Simulation summary

r²SCAN-L run on CuO₃Si (Pmma), -0.5% biaxial strain in the (001) plane (remark: not the ground state) finished: largest atomic spin magnetic moment = 0.667 Bohr magnetons
DD-RSH-CAM run on AgGaS₄Zn₂ (I4̄2m) finished: calculated band gap = 3.28 eV
HISS+SOC run on BeSe₂Te₂Zn₃ (Pmm2), at 3 GPa finished: calculated band gap = 2.67 eV
PBE0 run on 3R-MoSe₂ (R3m) finished: calculated min. direct gap = 2.557 eV [measured: MoSe2 (P63/mmc): smallest direct gap = 1.47 eV (single crystal, optical absorption)]
HSE06 run on Nb6AlGa (Pm-3) finished: enthalpy of formation = -0.24 eV atom⁻¹
mTASK run on CsC4N3 (P-1) (remark: doubtful) finished: hole effective mass (harmonic mean over directions) = 4.890 m_0
PBEsol run on Pb3CaTe4 (Cmmm) finished: bulk modulus = 44 GPa
MS0 run on Ca2Zn2SiGe (P-6m2) finished: density of states within about 0.2 eV of the Fermi energy = 0.228 states/eV per atom
r²SCAN+rVV10 run on TiCoGe (P-62m), -3.6% uniaxial strain along [11-20], other dimensions held finished: magnetization M = 0.15 Bohr magnetons per atom
PBEsol run on At₂KNaSe₆ (R3) finished: hole effective mass (harmonic mean over directions) = 0.620 m_0, C11 = 14.08 GPa, C12 = 12.20 GPa, C13 = 4.68 GPa, C33 = 5.26 GPa
RPA@r²SCAN run on CaMgS2 (P4/mmm) finished: enthalpy of formation = -2.09 eV atom⁻¹
MACE-MPA-0 (machine-learned potential) run on Ca₃O₄Zn (Cmmm), -2.4% uniaxial strain along [001], other dimensions held finished: ΔE vs. the undeformed cell = 5.228 meV per atom, axial stress under uniaxial loading (tensile positive) = -5.482 GPa
HSE06 run on orthorhombic GaLaO₃, +4.5% shear strain between [001] and [010] finished: calculated band gap = 5.36 eV [measured: unstrained GaLaO3 (orthorhombic perovskite, Pnma): band gap = 4.4 eV]
GFN1-xTB (tight binding) run on Ga3BP4 (P-4m2) finished: Hill shear modulus = 43.11 GPa, aggregate Young's modulus Y (VRH) = 110.5 GPa, C11 = 144.4 GPa, C12 = 42.43 GPa, C13 = 61.76 GPa, C33 = 139.2 GPa
PBEsol run on Lu4S (R-3m), on the lattice of Sc4S finished: calculated band gap = 0.00 eV
PBEsol+DMFT run on BaNbO₈P₂ (C2/m) finished: maximum PM-phase persistent d-shell moment = 0.933 Bohr magnetons, maximum instantaneous local moment of a d shell = 1.487 Bohr magnetons